| compound | symmetry | system | theory | remark | result | experiment |
|---|---|---|---|---|---|---|
| Ta$_{6}$MnCo$_{9}$Si$_{2}$ | P$\bar{3}$m1 | double counting: fixed, bands: pbesol, kelvin: 600 | PBEsol+DMFT at 600 K with a fixed double counting, paramagnetic | - | paramagnetic DMFT band gap 0.0 eV; correlation-induced mass enhancement calculated with DMFT 1.32; coefficient of the T-linear electronic heat capacity per formula unit in DMFT 73.7 mJ/(mol K²); local magnetic moment at long times in dynamical mean-field theory 0.81 μB; instantaneous local moment (DFT+DMFT) 2.17 μB | - |
| GdY$_{3}$RuI$_{5}$ | Aem2 | - | r²SCAN | - | calculated electronic band gap 0.2 eV | - |
| YSe2F | P4/nbm | - | r2SCAN+rVV10 | - | magnetization M 0.0 μ_B/atom | - |
| MgVSiO4 | Cmcm | - | HSE | - | calculated electronic band gap 2.9 eV | - |
| NaCaBi | P4/nmm | (110) surface | r²SCAN | - | ionisation energy 3.3 eV | - |
| LiAgGeO$_{2}$ | I$\bar{4}$ | - | r²SCAN | - | atomic volume 15 Å³/atom | - |
| Sc2SnGe | P21/m | - | r²SCAN | - | atomic volume 21 Å³/atom | - |
| Na$_{3}$FeN$_{2}$ | Ia$\bar{3}$ | - | r²SCAN | - | crystallographic density D$_{x}$ 3.34 g cm⁻³; signed distance to the hull of all other phases (positive above) 173 meV/atom; cohesive energy per atom 2.88 eV/atom | - |
| Y$_{2}$ZnNiSe$_{5}$ | Pm | - | r2SCAN+rVV10 | - | E$_{form}$ -1.4 eV/atom | - |
| BaZrNbSe5 | P-1 | - | r²SCAN | - | crystallographic density D$_{x}$ 5.14 g cm⁻³; signed distance to the hull of all other phases (positive above) 26 meV/atom; cohesive energy per atom 4.92 eV/atom; DOS at E$_{F}$ 0.10 per eV per atom | - |
| KSn$_{4}$S$_{8}$ | C2/m | - | r2SCAN+rVV10 | - | magnetization M 0.0 μ_B/atom | - |
| Ag$_{3}$Ge$_{2}$ | Pmma | - | r²SCAN | - | calculated electronic band gap 0.0 eV | - |
| CaHg$_{3}$As$_{6}$O$_{18}$Br$_{2}$ | P1 | - | r2SCAN+rVV10 | - | crystallographic density D$_{x}$ 5.95 g cm⁻³; signed distance to the hull of all other phases (positive above) 18 meV/atom; cohesive energy per atom 3.93 eV/atom | - |
| Sr$_{2}$Bi$_{2}$NiMnGe$_{2}$O$_{12}$ | Cc | (11$\bar{1}$) face | r²SCAN | - | surface formation energy 1.1 J/m^2 | - |
| Ca$_{3}$CrO$_{4}$ | Pmmm | - | HSE | - | atomic volume 13 Å³/atom | - |
| NaI | P6$_{3}$/mmc | - | the RPA on formation and cohesion (on r2SCAN's orbitals) | - | RPA formation energy -1.53 eV/atom; cohesive energy in the random-phase approximation 2.62 eV/atom | NaI (Fm-3m): formation enthalpy = -287.9 kJ/mol (298 K, thermochemical table), cohesive energy = 2.55 eV per atom |
| V$_{7}$Tc$_{7}$Ni$_{3}$Al$_{4}$B$_{14}$ | Amm2 | - | GGA-PBEsol | - | magnetization M 0.0 μ_B/atom | - |
| CsAgBr$_{2}$ | Cmcm | - | the RPA on the volume (on r2SCAN's orbitals) | - | V$_{0}$ (RPA) 33.07 Å³/atom | volume = 33.86 Å³/atom (diffraction) |
| Mg$_{2}$FeGaMo$_{2}$O$_{8}$ | Pmma | - | r2SCAN+U | - | calculated E$_{g}$^dir 1.68 eV | - |
| Ho$_{4}$Os$_{7}$Si$_{6}$ | Im$\bar{3}$m | - | r²SCAN | - | shear modulus 103 GPa; Young's modulus 263 GPa | - |
| AlVO$_{4}$ | F$\bar{4}$3m | (101) face | r²SCAN | perhaps lowered by a distortion | surface formation energy 0.8 J/m^2 | - |
| Ba3Sr6La6Al6Re4O35 | C2/m | - | r²SCAN | - | magnetization M 0.0 μ_B/atom | - |
| ZrTiN$_{2}$ | P4/mmm | - | r²SCAN | - | bulk elastic modulus 272 GPa | - |
| Cu$_{2}$RuO$_{6}$ | P$\bar{1}$ | - | r²SCAN | - | magnetization M 0.0 μ_B/atom | - |